Calculations on Tl3TaSe4 (I-43m) with PET-OMat-S (machine-learned potential) yield a cell volume per atom of 32.9 Å3/atom. Calculations on copper zirconium nitride (CuZr3N4) (I4/mmm) with r2SCAN yield a cell volume per atom of 11.7 Å3/atom. Calculations on the Li-Mo-Os-In compound LiMoOsIn (F-43m) with HSE06 yield a cell volume per atom of 15.0 Å3/atom. Calculations on Ca2MgTe2S (Immm) with SevenNet-0 (machine-learned potential) yield a cell volume per atom of 28.2 Å3/atom. Calculations on silver magnesium bismuth oxide (Ag3Mg2BiO6) (C2/m) with r²SCAN-L yield a cell volume per atom of 13.7 Å3/atom. Calculations on barium magnesium calcium selenide (Ba2MgCaSe4) (P2/m) with SevenNet-l3i5 (machine-learned potential) yield a cell volume per atom of 29.9 Å3/atom. Calculations on NbAg2Au (I4/mmm) with MACE-MPA-0 (machine-learned potential) (remark: doubtful: it relaxed to a cell whose proportions differ from the given one's by over 8%) yield a cell volume per atom of 17.9 Å3/atom. Calculations on molybdenum vanadium carbide (MoVC2) (P63/mmc) with PBEsol yield a cell volume per atom of 9.7 Å3/atom. Calculations on the Ba-Au-Pb compound Ba2Au3Pb (Pmm2) with HSE06 yield a cell volume per atom of 30.2 Å3/atom. Experimentally, unstrained KNbO3 (Amm2) has a volume of 12.94 Å³/atom (diffraction). With PET-OMat-S+D3(BJ) (machine-learned potential), we obtain for orthorhombic KNbO3 ((010) biaxial strain, ε = -0.8%) a cell volume per atom of 13.2 Å3/atom. Calculations on Hf3Ti6CN2 (C2/m) with AM05 yield a cell volume per atom of 14.7 Å3/atom. Experiment gives GeO2 (P42/mnm) a volume of 9.22 Å³/atom (diffraction). Calculations on GeO2 (I41/amd) with vdW-DF3-opt1 yield a cell volume per atom of 10.6 Å3/atom.